RbLi2Sb in R3m, #160 | DFT-PBEsol (remark: without LO-TO splitting) | highest zone-center phonon 393 cm-1
Hf4AuC2As in P-6m2, #187 | r2SCAN-L | density of states within about 0.2 eV of the Fermi level 0.432 states/eV per atom
ScGaAl2N4 in P4mm, at 6 GPa | PET-MAD-S 1.6 (machine-learned potential) | volume 9.2 Å³/atom
CsRbPb2STe2 in Cm, +3.6% shear strain between [001] and [010] | DFT-HSE06 | calculated smallest direct gap 1.789 eV
NaSrBi in F-43m | PET-MAD-S 1.6 (machine-learned potential) | volume 39.0 Å³/atom
HfTi2PtAu2Al3 in Amm2, #38 | TM | volume 16.7 Å³/atom
RuB in P-6m2, +1.2% biaxial strain in the (11-20) plane | PBEsol+DMFT | largest lasting moment of a d shell in the paramagnet 0.094 μB | largest instantaneous moment of a d shell 1.510 μB | mass enhancement of the quasiparticles 1.130
cadmium(II) selenide (CdSe) in P3121, #152 | DFT (LDA) | volume 23.6 Å³/atom [lab value: CdSe (P63mc): volume 28.05 Å³/atom (diffraction)]